HfZrO4 (space group Cmmm), +0.5% (001) biaxial strain
functional: GLLB-SC
calculated minimum vertical band gap: 6.529 eV

Fe5Co4Ni (space group P4/mmm)
functional: DFT-PBEsol
average volume per atom: 11 Å³/atom

TaVO5 (space group Pm)
functional: DFT-r2SCAN
calculated E_g: 1.0 eV

rocksalt ScN (space group Fm-3m), uniaxially strained by +2.4% along [110]
functional: DFT-PBE
remark: without LO-TO splitting
ω_max(Γ): 307 cm⁻¹
experiment: ScN (Fm-3m): highest zone-centre phonon 340.7 cm⁻¹ (film, spectroscopic ellipsometry)

cubic InP (space group F-43m)
functional: DFT-PBE
calculated minimum vertical band gap: 0.434 eV
experiment: band gap 1.35 eV (cubic (-43m))

LaCu2 (space group P6/mmm)
functional: DFT-PBEsol
average volume per atom: 20 Å³/atom
experiment: volume 20.81 Å³/atom (diffraction)

Hg2MgHfSe4 (space group P-3m1)
functional: DFT-PBEsol
average volume per atom: 26 Å³/atom

TiBr2, nanosheet, at the lattice parameters of ZrBr2
functional: DFT-r2SCAN
⟨d_NN⟩: 2.607 Å
thickness between the outermost atoms: 3.715 Å
mean distance between the titanium site and the 10 closest atoms: 2.900 Å

PbSiN2 (space group P3m1)
functional: PBE+D3(BJ)
direction-averaged hole mass m_h (harmonic mean): 0.435 m_0

SnWS4 (space group Imma), +1.5% (001) biaxial strain
functional: DFT-PBE
electronic DOS in a window of about ±0.4 eV centered on the Fermi energy: 0.365 states/eV per atom
energy difference ΔE with respect to the unstrained lattice: 2.290 meV/atom
average in-plane normal stress (+ tensile, − compressive): 0.991 GPa

CsRbSn2Cl6 (space group P4/mmm), under 3 GPa
functional: DFT-PBEsol
average volume per atom: 30 Å³/atom

SrPbZrTiO6 (space group Pmm2), uniaxially strained by -1.5% along [001]
functional: SCAN
remark: doubtful
electron band mass: 0.86 m_0

YPdInO4 (space group I4mm)
functional: DFT-r2SCAN
remark: doubtful: it includes the strain energy of another functional's geometry
formation enthalpy: -2.0 eV/atom

TaNbN2 (space group P3m1)
functional: DFT-PBEsol
average volume per atom: 13 Å³/atom

SnGeSeTe (space group R3m), +1.5% (0001) biaxial strain
functional: DFT-PBEsol
calculated minimum vertical band gap: 0.214 eV

TiB (space group Pnma)
functional: DFT-PBE
electronic DOS in a window of about ±0.2 eV centered on the Fermi energy: 0.509 states/eV per atom